DFT (PBEsol) run on MgZnO2 [Pmc21] finished: total (electronic + ionic) dielectric constant = 7.6
PBE+D3(BJ) run on Al2MgS2Se2 [R-3m] finished: hole effective mass mh* harmonically averaged over directions = 0.969 m0, modulus of rigidity (Hill average) = 20.78 GPa, Young's modulus (Voigt–Reuss–Hill average) = 52.87 GPa, c11 = 97.45 GPa, c12 = 34.86 GPa
MS2 run on Pb5Sn [I-4m2], at 1 GPa finished: electronic density of states near the Fermi level (within about 0.2 eV) = 0.216 states/eV per atom
r2SCAN meta-GGA run on YB3O6 [Ibam], +1.2% biaxial strain in the (100) plane finished: average volume per atom = 9.9 Å³ per atom
DFT-LDA run on trigonal Se [P3221], at 6 GPa finished: average volume per atom = 20.9 Å³ per atom [measured: Se (P3221) at ambient pressure: volume 27.10 Å³/atom (diffraction)]
DFT (PBEsol) run on LuVO3 [Pm-3m], on the lattice of LaVO3 finished: electronic density of states near the Fermi level (within about 0.2 eV) = 0.628 states/eV per atom, spin polarization P close to the Fermi level = 32.16 %
optB88-vdW run on NbO5Ta [P1], P1 order with 67% unlike pairs (remark: doubtful: the cells may differ in a second way, such as a distortion that only some of them made, so their differences needn't come from the stated change) finished: energy relative to the Pm ordering = -5.392 meV/atom
HSE06 hybrid DFT run on ScGaAl2N4 [P-42m] finished: calculated VBM–CBM gap = 4.32 eV
DFT (PBEsol) run on H2Sr [Fm-3m] (remark: without LO-TO splitting) finished: maximum zone-center phonon frequency (no LO-TO splitting) = 859 cm-1
HSE06 hybrid DFT run on MoSn2 [P6222], +1.6% biaxial strain in the (0001) plane, other dimensions held (remark: doubtful: the step to a band edge, which was taken from another method's bands, may not hold here) finished: calculated minimum direct energy gap = 0.756 eV
MEAM (force field) run on Co3Mn2Ni3 [Pmm2] (remark: without LO-TO splitting) finished: maximum zone-center phonon frequency (no LO-TO splitting) = 294 cm-1
PBE+D3(BJ) run on InSb3Se3Te3 [Cm] finished: formation energy from the elements = -0.15 eV/atom
MACE-MPA-0 (machine-learned potential) run on Co7FeNi8 [Fmmm] finished: modulus of rigidity (Hill average) = 111.9 GPa, Young's modulus (Voigt–Reuss–Hill average) = 286.8 GPa, Hill-averaged Poisson ratio = 0.281, longitudinal wave velocity of the polycrystalline aggregate = 6.454 km/s, aggregate shear-wave velocity VS = 3.560 km/s, θD^el = 530.7 K
PBE+U run on NaLiMn2O4 [P2], -3% uniaxial strain along [001] finished: calculated VBM–CBM gap = 2.21 eV
HSEsol run on CrF12K4Pt [R-3m], +1.5% biaxial strain in the (0001) plane, other dimensions held finished: highest spin magnetic moment among all atomic sites = 1.723 μ_B
MACE-MPA-0 (machine-learned potential) run on Cu3Ni3Sn2 [R-3m], at 16 GPa finished: average volume per atom = 12.4 Å³ per atom
HSE06@PBE run on MoS2, ultrathin sheet finished: calculated minimum direct energy gap = 2.335 eV
rev-vdW-DF2 run on Bi2Te2Se [R3m], +1.6% uniaxial strain along [1-100] finished: hole effective mass mh* harmonically averaged over directions = 0.090 m0
DFT (PBEsol) run on Ge4SSe2Te [Cm] finished: average volume per atom = 22.4 Å³ per atom
DFT-LDA run on VPtSe2Te2 [Pm] finished: highest spin magnetic moment among all atomic sites = 0.889 μ_B
GFN1-xTB (tight binding) run on Ga4P2AsSb [Pmm2] finished: average volume per atom = 24.3 Å³ per atom
DFT (PBEsol) run on NbP [I41md], -2% biaxial strain in the (001) plane finished: (001) out-of-plane strain = 2.131 %
r2SCAN meta-GGA run on AsCa3Cl3 [Pm-3m] finished: average volume per atom = 27.2 Å³ per atom
DFT (PBEsol) run on theta-Al2O3 [C2/m], +1.6% biaxial strain in the (001) plane finished: average volume per atom = 9.7 Å³ per atom [measured: unstrained Al2O3 (C2/m): volume 9.37 Å³/atom (diffraction)]
PBE+D3(BJ) run on Al2Te3 [P-3m1], +1.2% uniaxial strain along [11-20] finished: electronic density of states near the Fermi level (within about 0.2 eV) = 0.336 states/eV per atom, strain energy = 0.812 meV/atom, tension-positive uniaxial stress = 0.833 GPa
DFT (PBE) run on HfS2Se2Ti, ultrathin sheet, +1.5% biaxial strain in its plane finished: strain energy = 3.802 meV/atom, mean normal membrane stress (tension positive) = 1.206 N/m
PBE+D3 run on F3Lu [P-3c1], +3.6% uniaxial strain along [0001] finished: calculated minimum direct energy gap = 8.075 eV
PET-OMAD-S (machine-learned potential) run on In6N5P [P3m1], -0.8% biaxial strain in the (0001) plane finished: average volume per atom = 16.7 Å³ per atom
HSE06 hybrid DFT run on Pb2SeTe [P4/mmm] finished: calculated VBM–CBM gap = 0.58 eV [measured: PbSe0.5Te0.5 (alloy, Fm-3m): band gap 0.3 eV (300 K, optical gap)]
DFT (PBE) run on GeSn3O8 [Cmmm] finished: hole effective mass mh* harmonically averaged over directions = 1.489 m0
HSE06 hybrid DFT run on YPb2NbO6 [P4/mmm] finished: calculated VBM–CBM gap = 2.48 eV
DFT (PBE) run on Nb5Ni4P4 [I4/m] finished: total magnetic moment per atom = 0.00 μ_B/atom